Computed values

With rev-vdW-DF2, we obtain for SrMnCl<sub>4</sub> in P2/m (120-degree spiral spin configuration) a net moment of 0.00 μB/atom.
With WC, we obtain for Fe<sub>3</sub>Ir in P4/mmm (+1.2% (001) biaxial strain) a net moment of 2.15 μB/atom.
With BLYP, we obtain for CrAl<sub>4</sub> in I4/m a net moment of 0.10 μB/atom.
Calculations on BaVS<sub>3</sub> (barium vanadium sulfide) in Pm-3m (external pressure of 4 GPa) with GGA-PBEsol (remark: doubtful) yield a net moment of 0.07 μB/atom.
Calculations on GdAu<sub>4</sub>In<sub>6</sub> in Fddd with PBE+U yield a net moment of 0.00 μB/atom.
With r²SCAN, we obtain for Fe<sub>5</sub>PtPd<sub>3</sub>Ni in P4mm (-1.5% (100) biaxial strain) a net moment of 1.72 μB/atom.
Calculations on Co<sub>2</sub>NiIn<sub>3</sub> in P4/mmm with r²SCAN yield a net moment of 0.33 μB/atom.
Calculations on Gd<sub>3</sub>In<sub>3</sub>Si in Imm2 with r²SCAN+SOC yield a net moment of 3.26 μB/atom.
Calculations on MnFe2Si in Fm-3m (+3% biaxial strain in the (001) plane, other dimensions held) with HSE yield a net moment of 2.09 μB/atom. When unstrained MnFe2Si (Fm-3m) is measured, the saturation moment per atom is 0.4625 μB (2 K, spontaneous magnetization).
Calculations on PdCo2Pt5Ni2 in P2/m with r²SCAN yield a net moment of 0.80 μB/atom.
Calculations on MnRh<sub>2</sub>Pb<sub>4</sub> in P4/mmm with GGA-PBEsol (remark: not the ground state) yield a net moment of 0.00 μB/atom.
Calculations on CrSI in Pmmn with r²SCAN+rVV10 yield a net moment of 1.00 μB/atom.
With GGA-PBEsol, we obtain for SrLaVO<sub>4</sub> in I4mm a net moment of 0.26 μB/atom.
Calculations on Sr2LaRuO6 in P-1 with vdW-DF-cx yield a net moment of 0.30 μB/atom.
With r²SCAN, we obtain for LuCo<sub>2</sub>Ni in P4/mmm (remark: doubtful: it relaxed to a cell whose proportions differ from the given one's by over 8%) a net moment of 0.68 μB/atom.
Calculations on alpha-Sr2VO4 in I4/mmm (-0.5% biaxial strain in the (100) plane) with DFT-LDA yield a net moment of 0.11 μB/atom.